First-principles data

SnNiCoSb (Pmma, #51); r2SCAN meta-GGA; bulk modulus B 134 GPa
In₄ZnCa₅ (P4/mmm, #123); DFT (PBEsol); bulk modulus B 38 GPa
CuMoTiHf (P4mm, #99); DFT (PBEsol); bulk modulus B 152 GPa
Al₄Ru₅Mn (P4/mmm, #123); PET-OMat-S (machine-learned potential); bulk modulus B 191 GPa
YTlGeBr6 (P312); PET-OMat-S (machine-learned potential); bulk modulus B 13 GPa
Al₅Ni₄Ru (P4/mmm, #123); DFT (PBEsol); bulk modulus B 180 GPa
magnesium sulphide (MgS) (I4̄3m, #217); HSE06 hybrid DFT; bulk modulus B 44 GPa [experiment: MgS (Fm-3m): bulk modulus = 78.9 GPa (powder, high-pressure equation of state)]
FeV₁₁ (Immm, #71); DFT (PBEsol); bulk modulus B 207 GPa
IrRb₄O₄ (I4/m, #87); MACE-MPA-0 (machine-learned potential) (remark: not the ground state); bulk modulus B 27 GPa
TlAgGeF₆ (P312, #149); DFT (PBEsol); bulk modulus B 26 GPa
A15 Mo3Pt (Pm-3n); AM05; bulk modulus B 297 GPa
In₅Ag₁₂Au₂ (C2/m, #12); PET-OMat-S (machine-learned potential); bulk modulus B 70 GPa
Cr₃Ti₂TaP₃ (Amm2, #38); DFT (PBEsol); bulk modulus B 238 GPa
Ir₅Ru₄V₄ (I4/m, #87); DFT (PBEsol); bulk modulus B 313 GPa
Rh₅V₃ (Amm2, #38); r2SCAN meta-GGA; bulk modulus B 261 GPa
PbBa₂F₆ (Immm, #71); DFT (PBEsol); bulk modulus B 66 GPa